[r2SCAN+rVV10] La3PaO7 [Cmcm]: net magnetic moment μ = 0.0 Bohr magnetons per atom
[r²SCAN] CoNi3Ge4(011) surface [Pm, #6] (remark: on the first side of (011), next to Co): H2 dissociation barrier relative to the adsorbed molecule at the r2SCAN level = 0.07 eV, TS energy for H2 bond scission calculated with the r2SCAN meta-GGA = -0.26 eV
[r2SCAN+rVV10] Mg2SnGeAs4 [I-42m], (114) surface: E_surf = 0.7 J/m²
[r2SCAN+rVV10] Y3Bi5O8I4Br4 [Cmm2, #35]: formation enthalpy = -1.9 eV/atom
[the study of adsorption in BEEF-vdW (on RPBE's structures)] Nb2N3(013) surface [Pnma, #62], slab: large: σ_BEEF-vdW(ΔE_ads(O)) = 0.30 eV
[r²SCAN] Pt3Al [P4/mbm]: theoretical E_gap = 0.0 eV
[r²SCAN] Er5Pd2Cu2 [I4/mmm, #139]: mean atomic volume = 22 A^3/atom
[r²SCAN] YAsO4 [P4/nbm, #125]: mean atomic volume = 12 A^3/atom [lab value: YAsO4 (I41/amd): volume = 12.40 Å³/atom (diffraction)]
[r²SCAN] CaBi2O6 [I4/m, #87]: net magnetic moment μ = 0.0 Bohr magnetons per atom
[r²SCAN] Sr2HfGeO6 [I4/m, #87]: splitting between the lowest and next conduction bands at the conduction band minimum = 0.77 eV, smallest energy separation to the next band among states near the valence band maximum = 0.00 eV, smallest principal effective mass of holes = 1.14 m₀, mh* along the heaviest direction = 2.61 m₀, abs(Ev↑ − Ev↓) = 0.00 eV, separation ΔE between the top valence band and the next lower band at the hole band edge = 0.00 eV
[r²SCAN] SrCaBN2Cl [P2_1/m, #11]: net magnetic moment μ = 0.0 Bohr magnetons per atom
[r²SCAN] Mg2Ti3Pt23 [P4/mmm, #123]: mean atomic volume = 15 A^3/atom
[r2SCAN+rVV10] In2Ga3O6(AsO4) [P-3, #147]: mean atomic volume = 11 A^3/atom
[r²SCAN] K3Zn3As2P(302) surface [Cmcm, #63]: E_surf = 0.5 J/m²
[r²SCAN] Zr9Au4C6 [R-3m, #166]: compression modulus = 168 GPa
[r²SCAN] SnGeF6 [R-3, #148]: mean atomic volume = 15 A^3/atom